When Zn2SnSiP4 (I-4) is calculated with r2SCAN meta-GGA, the shear modulus is 50 GPa and the Young's modulus E is 125 GPa.

We ran r2SCAN meta-GGA on Li4CaAl2 (I4/mmm) and found that its shear modulus is 21 GPa and its Young's modulus E is 51 GPa.

We ran r2SCAN meta-GGA on Er2TiTa2Si4 (Pnma) and found that its shear modulus is 100 GPa and its Young's modulus E is 244 GPa.

We ran r2SCAN+rVV10 on BaSiF6 (R-3m) and found that its shear modulus is 31 GPa and its Young's modulus E is 81 GPa.

We ran r2SCAN meta-GGA on rock salt YN and found that its shear modulus is 129 GPa and its Young's modulus E is 308 GPa.

We ran r2SCAN+rVV10 on Pd7PtIn2Al2 (Pm) and found that its shear modulus is 49 GPa and its Young's modulus E is 135 GPa.

When Ti2Co2Au2Al (I4/mmm) is calculated with r2SCAN meta-GGA, the shear modulus is 44 GPa and the Young's modulus E is 121 GPa.

We ran r2SCAN meta-GGA on Ti2CN (P63/mmc) and found that its shear modulus is 188 GPa and its Young's modulus E is 458 GPa. As measured, Ti2CN (alloy, Fm-3m) has a Young's modulus of 430 GPa (sound velocity).